Simulation summary

- Ti2MoRu4Ag in P4/mmm: MS-PBEl formation energy -0.23 eV per atom
- YBiIn2O6 in #164, (1+1) SL: MACE-MPA-0 (machine-learned potential) formation energy -2.11 eV per atom
- Al2SbAs in #187, (1+1) SL: HSE06 formation energy -0.13 eV per atom
- scheelite-type BaMoO4 in I41/a: LDA (remark: doubtful: it includes the strain energy of another functional's geometry) formation energy -2.88 eV per atom [experiment: formation enthalpy = -368.5 kcal/mol (298 K)]
- TiRh4Cd2Al in P4/mmm: r²SCAN formation energy -0.59 eV per atom
- SmScP2 in #166: PET-OMat-S (machine-learned potential) formation energy -1.52 eV per atom
- kotulskite (PdTe) in #194: PBEsol formation energy -0.38 eV per atom [experiment: formation enthalpy = -39 kJ/mol, or -0.2 eV/atom (298 K)]
- Hf2TaNbSi2 in #28, (1+1) SL: PBEsol formation energy -0.71 eV per atom
- BaSrNi2Zn2Si4 in #21: r²SCAN formation energy -0.37 eV per atom
- BaSrPb4 in P21/m, 2 + 2 superlattice: HSE06 formation energy -0.50 eV per atom
- cubic Laves phase TaCr2: MS2 (remark: doubtful: it includes the strain energy of another functional's geometry) formation energy 0.03 eV per atom [experiment: formation enthalpy = -27 kJ/mol (at 298 K, from earlier thermochemical measurements)]
- Ir2In3 in #164: RPA@r2SCAN formation energy -0.20 eV per atom